LuFe2Si2 (I4/mmm): theory against experiment

Lattice constant c
- calculated, r2SCAN: 9.314 Å
- calculated, PBEsol: 9.369 Å
- experiment: 9.869 Å (powder X-ray diffraction)

Lattice constant a
- calculated, PBEsol: 3.866 Å
- calculated, r2SCAN: 3.906 Å
- experiment: 3.875 Å (powder X-ray diffraction)